Computed values

SevenNet-0 (machine-learned potential) gives Zr3WO8 in P1 a V/N of 12.1 Å3/atom.
PBEsol0 gives a nanosheet of BiSc$_{3}$Se$_{2}$S$_{4}$ (remark: doubtful) an electron affinity of 4.53 eV.
DFT-LDA gives TiMo$_{3}$C$_{2}$N$_{2}$ in P3m1 (remark: doubtful: it includes the strain energy of another functional's geometry) a ΔH$_{f}$ of -0.66 eV atom⁻¹.
DFT (PBE) gives the (001) surface of TiGeSi in C2/c (8.6 Å film) (remark: doubtful: it includes the strain energy of another functional's geometry) a surface energy γ of 1.65 J m-2.
r2SCAN meta-GGA gives a neutral Si vacancy in β-Si3N4 in P63/m (28-atom cell) a net spin magnetic moment per cell of 4 Bohr magnetons and a highest spin magnetic moment among all atomic sites of 0.693 Bohr magnetons.
DFT (PBEsol) gives a (110)-oriented TiWGe$_{2}$Si$_{2}$ surface in F222 (6.2-Å-thick slab) a surface energy γ of 2.15 J m-2.
DFT (PBEsol) predicts that InGaAlAsSb$_{2}$ in C222 has a ΔH$_{f}$ of 0.02 eV atom⁻¹.
r2SCAN+rVV10 predicts that the (100) surface of Nb2Mo3 in C2/m (13.0 Å film) has an electronic density of states near the Fermi level (within about 0.2 eV) of 0.712 states/eV per atom.
DFT (PBEsol) gives In$_{5}$GaAl$_{2}$P$_{8}$ in Fmm2 a volumetric mass density of 4.211 g/cc, a mean nearest-neighbour (NN) spacing of 2.427 angstrom, a unit-cell parameter a of 8.073 angstrom, a b of 8.074 angstrom, a c-axis length of 22.88 angstrom and an average nearest-neighbor distance around In (CN = 4) of 2.530 angstrom.
MACE-MPA-0 (machine-learned potential) predicts that a (11$\bar{2}$0)-oriented Cu$_{3}$Zn surface in R$\bar{3}$m (3.8-Å-thick slab) has a surface energy γ of 1.31 J m-2.
PBE+U gives the (010) surface of LiCoF4 in P21/c (9.6 Å film) (remark: not the ground state) a highest spin magnetic moment among all atomic sites of 3.259 Bohr magnetons.
DFT (PBE) gives NbAs in P-6m2 a unit-cell parameter a of 3.421 angstrom and a c-axis length of 3.491 angstrom.
DFT (PBE) gives the (110) surface of cubic SrF2 in Fm-3m (10.4 Å film) an electron affinity of 1.00 eV.
PET-OMat-S (machine-learned potential) gives a neutral Hf-site vacancy (V$_\text{Hf}$) (site 3 of 5) in GeHf$_{5}$N$_{8}$ in Pm (28 atoms per supercell, pure elements as reference) a formation enthalpy of 9.26 eV.
DFT (PBE) predicts that substitutional P on the Se site (P$_\text{Se}$) in TaMoSe$_{2}$Te$_{2}$ in P$\bar{6}$m2 (dopant: P, 25%) (remark: doubtful: the cells may differ in a second way, such as a distortion that only some of them made, so their differences needn't come from the stated change) has an electronic density of states near the Fermi level (within about 0.4 eV) of 0.507 states/eV per atom.
optB88-vdW gives a nanosheet of BiSbSeTe$_{2}$ in R3m (3 ML) (remark: doubtful) an electron affinity of 4.78 eV.
DFT (PBEsol) gives substitutional Nb on the Hf site (Nb$_\text{Hf}$) (site 2 of 2) in Hf$_{2}$ZrS$_{3}$Se$_{3}$ in P3m1 (dopant: Nb, 12.5%) a net spin magnetic moment per cell of 1 Bohr magnetons and a highest spin magnetic moment among all atomic sites of 0.610 Bohr magnetons.
DFT (PBE) predicts that SrPd$_{2}$As$_{2}$ in I4/mmm has a V/N of 20.5 Å3/atom.
DFT-LDA gives substitutional I on the Br site (I$_\text{Br}$) in Mg$_{3}$F$_{2}$Br$_{4}$ in I4/mmm (on 1 of 16 sublattice sites) a calculated max. energy gap near E$_{F}$ of 2.785 eV and a calculated energy gap between occupied and unoccupied states of 2.785 eV.
DFT (PBE) gives neutral W on the Ti site (W$_\text{Ti}$) in TiW$_{2}$CN$_{2}$ in P$\bar{6}$m2 (24 atoms per supercell, pure elements as reference) (remark: doubtful: it includes the strain energy of another functional's geometry) a formation enthalpy of 2.29 eV.
r2SCAN meta-GGA gives NaNbO$_{3}$ in C2/c a maximum phonon frequency at Γ (simulation cell) of 789.0 1/cm.
AM05 predicts that B$_{4}$Sb$_{3}$As in P$\bar{4}$3m has a calculated band-gap energy of 0.76 eV.
As measured, Pt2Si (I4/mmm) has a work function of 5.6 eV. DFT (PBE) predicts that a (100)-oriented Pt$_{2}$Si surface in I4/mmm (9.8-Å-thick slab) has an E$_{vac}$ − E$_{F}$ of 5.27 eV.
PBE+D3 gives ordered Zn$_{0.25}$Cd$_{0.75}$Te in P$\bar{4}$3m an energy of mixing ΔE$_{mix}$ (reference states: CdTe and ZnTe, both in space group F$\bar{4}$3m) of 5.704 meV/atom.
optB88-vdW gives a (11$\bar{2}$0)-oriented MoP surface in P$\bar{6}$m2 (4.9-Å-thick slab) (remark: doubtful: it includes the strain energy of another functional's geometry) a surface energy γ of 2.36 J m-2.
DFT (PBE) predicts that Li$_{4}$Cd$_{2}$PbSn in R$\bar{3}$m (remark: doubtful) has an electronic density of states near the Fermi level (within about 0.4 eV) of 0.293 states/eV per atom.
r2SCAN meta-GGA predicts that the (110) surface of Th in Fm-3m (7.0 Å film) (remark: doubtful) has an electronic density of states near the Fermi level (within about 0.2 eV) of 1.474 states/eV per atom.
optB86b-vdW predicts that IrPt$_{2}$Pd$_{2}$Ni$_{3}$Si$_{4}$ in Pm has an electronic density of states near the Fermi level (within about 0.4 eV) of 0.296 states/eV per atom.
When InTe (I4/mcm) is measured, the band gap is 0.22 eV (polycrystal, optical absorption). vdW-DF-cx predicts that InTe in R3m has a calculated E$_{g}$^dir of 0.211 eV.
Experiment gives Cu2O (Pn-3m) a band gap of 2.0 eV (bulk). GLLB-SC gives cuprite (Cu$_{2}$O) a calculated band-gap energy of 0.97 eV.
DFT-LDA predicts that In$_{3}$Sb$_{2}$As in P3m1 has a V/N of 31.7 Å3/atom.
DFT (PBEsol) gives the (11-20) surface of 1T-RhTe2 in P-3m1 (9.8 Å film) an E$_{vac}$ − E$_{F}$ of 4.87 eV.